DFT results

Crystal	Space group	System	Method	Mean atomic volume [Å^3/atom]	measured
IrMn	P4/mmm	-2.4% biaxial strain in the (001) plane	DFT (PBEsol)	12	unstrained IrMn (P4/mmm): volume = 13.53 Å³/atom (diffraction)
SnF2	P4_2/mnm, tetragonal	-	DFT-LDA	18	SnF2 (P212121): volume = 18.11 Å³/atom (diffraction)
YNi4B	P6/mmm, hexagonal	uniaxially strained by +3% along [11-20]	DFT (PBEsol)	12	-
RuNbSe4	P-6m2, hexagonal	-	rev-vdW-DF2	21	-